Calculated properties

Rh₄Sb₃AsSe₄ (space group R3) by DFT (PBEsol) -> incompressibility 136 GPa
Al₄Fe₅Si (space group P4/mmm), +1.5% biaxial strain in the (110) plane by optB86b-vdW -> net magnetization 0.25 Bohr magnetons per atom
Cs4OBrI (space group I4mm) by optB88-vdW -> average electron effective mass 0.35 m0
In₂BP₃ (space group I4̄m2), -1.5% biaxial strain in the (001) plane, other dimensions held by M11 -> computed direct band gap 5.442 eV
AuAg₂Pd₆Lu₃ (space group C2/m) by r2SCAN+SOC -> V/N 17.2 Å³/atom
Pb₃BiZr₄La₄ (space group I4mm) by r2SCAN meta-GGA -> N(E) within ~0.4 eV of E_F 1.050 states/eV per atom, ω_max(Γ) of the simulation cell 185.9 cm^-1, mixing energy relative to LaZrBi and LaZrPb in the P4/nmm structure -2.279 meV per atom
chalcopyrite InLiTe₂ by r2SCAN meta-GGA -> static dielectric constant ε_0 9.1; vs expt.: static permittivity 7.9 (tetragonal)
Sr2PdAl2Ga (space group P-6m2) by DFT-LDA -> formation energy from the elements -0.48 eV per atom
Ta (space group Im3̄m) by PET-OMat-S (machine-learned potential) -> V/N 18.3 Å³/atom; vs expt.: volume 18.06 Å³/atom (diffraction)
VTaZn₃O₈ (space group Cmc2₁) by DFT (PBEsol) (remark: doubtful) -> average electron effective mass 4.38 m0
Al₂ZnSe₄ (space group I4̄2m) by LC-ωPBE -> computed VBM–CBM gap 7.78 eV; vs expt.: Al2ZnSe4 (I-4): band gap 3.52 eV (at 13 K, by optical spectroscopy, on a single crystal)
Au₂PtTi (space group P4/mmm) by PET-OMat-S (machine-learned potential) -> second-order elastic constant C44 51.60 GPa, Voigt-Reuss-Hill Poisson ratio ν_VRH 0.403, polycrystalline P-wave velocity 3.680 km s⁻¹, transverse wave speed c_T in a polycrystalline solid 1.484 km s⁻¹, Debye temperature derived from elastic moduli 195.8 K
cinnabar-phase CdTe, +0.5% uniaxial strain along [1-100] by DD-RSH-CAM -> computed direct band gap 1.024 eV; vs expt.: unstrained CdTe (F-43m): band gap 1.44 eV (298 K)
gamma-AlTi (space group P4/mmm), +3.6% shear strain between [001] and [110] by WC (remark: without LO-TO splitting) -> ω_max(Γ) 322 cm^-1
rutile GeO₂ (space group P4₂/mnm) by rigid-ion Morse (force field) -> V/N 9.4 Å³/atom; vs expt.: volume 9.20 Å³/atom (diffraction)
Hg₂Zn₂SSe₂Te (space group Pmm2) by Stillinger-Weber (force field) -> transverse wave speed c_T in a polycrystalline solid 1.900 km s⁻¹, Debye temperature derived from elastic moduli 214.4 K
AlScN₂ (space group P4̄m2) by r2SCAN meta-GGA -> V/N 12.4 Å³/atom
SrIrRhSe6 (space group P312) by DFT (PBEsol) -> incompressibility 75 GPa
Ni₃VSe₄ (space group P4̄3m) by DFT (PBEsol) -> unit-cell parameter a 5.328 Å, ρ_calc 5.960 g/cm^3, mean nearest-neighbor separation 2.323 Å
InCu3O2 (space group R-3m) by MACE-MPA-0 (machine-learned potential) (remark: without LO-TO splitting) -> ω_max(Γ) 610 cm^-1
TiGeSi₂O₈ (space group Immm), -1.6% biaxial strain in the (001) plane by HSE06 hybrid DFT -> computed direct band gap 3.549 eV
HgMg₃O₄ (space group P3m1) by DFT (PBEsol) (remark: without LO-TO splitting) -> ω_max(Γ) 635 cm^-1
Ge₅SSe₂Te₂ (space group I4mm) by MACE-MPA-0 (machine-learned potential) -> formation energy from the elements -0.15 eV per atom
alpha-Sr2CrO4 (space group I4/mmm) by SevenNet-l3i5 (machine-learned potential) -> min. optical phonon freq. at Γ (imag. as negative) 104.3 cm^-1
GaRu₃NbTi (space group Amm2), -3% uniaxial strain along [001] by PET-OMat-S (machine-learned potential) -> min. optical phonon freq. at Γ (imag. as negative) 127.5 cm^-1
Al₂NP (space group Pmc2₁), -3% uniaxial strain along [010] by PBEsol on HSE06 bands + spin-orbit coupling -> mean mobility of electrons over crystal directions at 300 K 801.8 cm²/Vs, μ_n (∥ stress, 300 K) 724.3 cm²/Vs, average electron mobility perpendicular to the stress at 300 K 840.6 cm²/Vs, directionally averaged hole mobility at 300 K 105.8 cm²/Vs, hole mobility along the stress direction at 300 K 10.18 cm²/Vs, mean hole mobility transverse to the applied stress at 300 K 153.5 cm²/Vs
CuAu₇ (space group Fm3̄m) by r2SCAN meta-GGA -> N(E) within ~0.2 eV of E_F 0.295 states/eV per atom
GaNiFeMn (space group F4̄3m) by r2SCAN meta-GGA (remark: without LO-TO splitting) -> ω_max(Γ) 271 cm^-1
Hf₂SiGe (space group Amm2) by DFT (PBEsol) (remark: doubtful) -> average electron speed at the Fermi level 4.807 10⁵ m/s
ZnSnCaSb₂ (space group Cmc2₁) by PET-MAD-S 1.6 (machine-learned potential) (remark: doubtful: it relaxed to a cell whose proportions differ from the given one's by over 8%) -> incompressibility 40 GPa
Ga₂InZr₆N₃ (space group C2/m), on the lattice of Zr6AlGa2N3 by MACE-MPA-0 (machine-learned potential) (remark: without LO-TO splitting) -> ω_max(Γ) 426 cm^-1
Li₂RbCs₃P₂ (space group Pm) by DFT (PBEsol) -> computed VBM–CBM gap 1.02 eV